Calculated properties

Calculations on SnGeSb4Te8 (space group P2/m) (-1.5% uniaxial strain along [100]) with HSE06@PBE (remark: doubtful: the step to a band edge, which was taken from another method's bands, may not hold here) yield a computed band gap of 0.4 eV.

With rSCAN, we obtain for TiWCu2 (space group P4mm) (remark: doubtful: it includes the strain energy of another functional's geometry) a formation energy of 0.2 eV/atom.

Calculations on GeZrTi2O8 (space group P-4m2) with MACE-MPA-0 (machine-learned potential) yield a volume of 11 Å³/atom.

Calculations on BaSrTi2O6 (BST50) (space group Amm2) (+2% biaxial strain in the (001) plane) with DFT (PBEsol) yield an energy relative to the unstrained cell of 10.19 meV/atom and a mean in-plane stress, positive in tension of 6.678 GPa.

With DFT-LDA, we obtain for Pb2CaSrSe6 (space group I-42m) (remark: doubtful) a density of states within about 0.2 eV of the Fermi level of 0.132 states/eV per atom.

With MEAM (force field), we obtain for hexagonal close-packed iridium (at 10 GPa) a lowest optical phonon at the zone centre (negative if imaginary) of 149.1 cm⁻¹.

Calculations on Hf2LaNaO6 (space group I-42m) with MACE-MPA-0 (machine-learned potential) yield a lowest optical phonon at the zone centre (negative if imaginary) of -125.2 cm⁻¹.

Calculations on NbW3S4Se4 (space group P3m1) with PBE+D3(BJ) yield a density of 7.979 g/cm³, a mean distance to the nearest neighbour of 2.465 Å, a lattice constant a of 3.250 Å, a lattice constant c of 24.76 Å and a mean distance from the Nb site to its 6 nearest neighbours of 2.508 Å.

With rSCAN, we obtain for VTi2Se3Te3 (space group P3m1) a density of states within about 0.2 eV of the Fermi level of 0.474 states/eV per atom, a spin polarisation near the Fermi level of 36.12 % and a largest spin moment on one atom of 1.416 μB.

With MACE-MPA-0 (machine-learned potential), we obtain for AlInN2 (space group Cm) (+0.8% biaxial strain in the (001) plane) an energy relative to the unstrained cell of 1.214 meV/atom and a mean in-plane stress, positive in tension of 1.840 GPa.

With r2SCAN meta-GGA, we obtain for NiMnNa2F7 (space group Imma) a net magnetic moment of 0.2 μB/atom.

Calculations on Al3InMg2O8 (space group Cm) (-2.4% biaxial strain in the (100) plane, other dimensions held) with DFT (PBEsol) yield a mean electron effective mass of 0.34 m_e.

Calculations on HfMoCN (space group I-4m2) with r2SCAN meta-GGA yield a formation energy of -0.9 eV/atom.

With r2SCAN meta-GGA, we obtain for Nb3Ge (niobium-germanium) (space group Pm-3m) (remark: doubtful) a mean Fermi velocity of 3.320 10⁵ m/s.

When TiO2 (anatase, I41/amd) is measured, the hole mass is 0.8 m_e. Calculations on bronze-phase titanium dioxide with DFT-LDA yield a hole mass (harmonic mean over directions) of 3.759 m_e.

Calculations on Ga4P3As (space group Amm2) (at 6 GPa) with DFT (PBE) yield a longest distance from As to its first shell of neighbours of 2.399 Å and a change in volume of -6.801 %.

When FeB (Pnma) is measured, the ordered moment is 1.1 μB (for Fe, 4 K, magnetisation). Calculations on β-iron monoboride (space group Pnma) with DFT (PBE) yield a density of states within about 0.2 eV of the Fermi level of 0.796 states/eV per atom, a spin polarisation near the Fermi level of -69.89 % and a largest spin moment on one atom of 1.258 μB.

Calculations on Ni12PdCoMn2 (space group I4/mmm) with PET-OMat-S (machine-learned potential) yield a lowest optical phonon at the zone centre (negative if imaginary) of 124.5 cm⁻¹.

Calculations on CuGe2 (space group I4/mmm) with LAK (remark: doubtful: it includes the strain energy of another functional's geometry) yield an energy relative to the Fmmm structure of 98.62 meV/atom.

Calculations on Pb2CGe (space group Cm) with DFT (PBE) yield a density of 8.459 g/cm³, a mean distance to the nearest neighbour of 2.437 Å, a lattice constant a of 12.65 Å, a lattice constant b of 3.816 Å, a lattice constant c of 12.34 Å and a β of the conventional cell of 99.20 °.

As measured, unstrained NaI (Fm-3m) has a volume of 33.90 Å³/atom (diffraction). Calculations on rock-salt sodium iodide (+0.5% biaxial strain in the (111) plane) with DFT (PBEsol) yield a volume of 33 Å³/atom.

With DFT (PBE), we obtain for InLaCaO4 (space group I4mm) a volume of 15 Å³/atom.

With DFT (PBE), we obtain for In3La (space group Pm-3m) a lowest optical phonon at the zone centre (negative if imaginary) of 65.80 cm⁻¹.

Calculations on GeGa2Te4 (space group R-3m) with rVV10 yield a lowest optical phonon at the zone centre (negative if imaginary) of -54.82 cm⁻¹.